DFT results

Experimentally, Ni0.5Pt0.5 (alloy, Fm-3m) has a saturation moment per atom of 0.22 μB (average moment per atom).
Task: estimate the PW91 result for NiPt [R-3m, No. 166].
Answer: net magnetic moment 0.50 μB/atom

Q: What does PBEsol give for TaV3O8 [Cmmm, No. 65]?
A: The net magnetic moment is 0.33 μB/atom.

Task: estimate the PBE result for CoCu [Cmmm, No. 65] (at 6 GPa).
Answer: net magnetic moment 0.79 μB/atom

Experimentally, Fe0.5Ni0.5 (alloy, Fm-3m) has a saturation moment per atom of 1.65 μB (magnetisation).
Q: What does PBEsol give for NiFe [C2/m, No. 12]?
A: The net magnetic moment is 1.63 μB/atom.

Q: What does WC give for MnAuSb [P4/nmm, No. 129]?
A: The net magnetic moment is 0.00 μB/atom.

As measured, unstrained Co (P63/mmc) has a saturation moment per atom of 1.715 μB (extrapolated to 0 K).
Task: estimate the PBEsol result for hcp cobalt [P6_3/mmc, No. 194] (-0.8% biaxial strain in the (0001) plane).
Answer: net magnetic moment 1.58 μB/atom

Task: estimate the r²SCAN+rVV10 result for ThFe2H2 [P6/mmm].
Answer: net magnetic moment 0.87 μB/atom

Q: What does PBEsol give for BaMnPSb [I4/mmm, No. 139]?
A: The net magnetic moment is 0.00 μB/atom.

Task: estimate the PBE result for ZrCr6AlSn5 [P-6m2, No. 187].
Answer: net magnetic moment 0.00 μB/atom

Measurements on unstrained FeB (FeB type, Pnma) find a saturation moment per atom of 0.56 μB (bulk magnetic measurements).
Task: estimate the PBEsol result for FeB (iron monoboride) [Pnma, No. 62] (-0.5% uniaxial strain along [001]).
Answer: net magnetic moment 0.55 μB/atom

Measurements on CrNiAs (P-62m) find a net moment of 0.37 μB/atom (at 4.2 K, from magnetisation, by an Arrott plot, on a polycrystal).
Q: What does PBEsol give for CrNiAs [P-62m, No. 189]?
A: The net magnetic moment is 0.94 μB/atom.

Task: estimate the PBEsol result for Mn2Fe4CdGe [R-3m, No. 166].
Answer: net magnetic moment 1.33 μB/atom